Within HISS, the perovskite GdCrO3 (001) surface (10.5 Å film) (remark: not the ground state) is found to have a magnetization M of 2.0 μB per atom.
Within r2SCAN+D3(BJ), a free-standing 2D crystal of monoclinic PdV2Te6 [C2/m] (1 layer) is found to have a magnetization M of 0.3 μB per atom.
The (100) surface of FeGaAl [I4mm] (12.1 Å film) was studied in MGGAC, where its magnetization M equals 0.6 μB per atom.
Within DFT (PBEsol), CoFe3PtNi3 [Cm] is found to have a magnetization M of 1.5 μB per atom.
Within DFT-LDA, the orthorhombic FePd3Cu (100) surface [Cmcm] (7.8 Å film) is found to have a magnetization M of 0.8 μB per atom.
Within HSE06 hybrid DFT, the tetragonal Pt8Ni (100) surface [I4/mmm] (16.5 Å film) is found to have a magnetization M of 0.5 μB per atom.
triclinic CuZn2P2O8 [P-1] was studied in PBEsol+SOC, where its magnetization M equals 0.1 μB per atom.
A (101)-oriented film of Fe6Co2N (about 8 Å thick (on the ordered crystal's own axes)) was studied in DFT (PBEsol), where its magnetization M equals 2.0 μB per atom.
Measurements on Fe0.25Co0.25Ni0.25Pd0.25 (alloy, Fm-3m) find a saturation moment per atom of 1.458 μB (50 K, isothermal magnetization curve). tetragonal FeCoPdNi [P4mm] was studied in vdW-DF-C09, where its magnetization M equals 1.4 μB per atom.
Within HSE12, the rhombohedral Tl2MnSnCl6 (11-20) surface [R-3] (14.8 Å film) (remark: not the ground state) is found to have a magnetization M of 0.5 μB per atom.
the tetragonal CrSnO4 (100) surface [I-4m2] (3.8 Å film) was studied in BEEF-vdW, where its magnetization M equals 0.3 μB per atom.
The (001) surface of ScMnGe [I4/mmm] (6.7 Å film) was studied in DFT (PBEsol), where its magnetization M equals 0.5 μB per atom.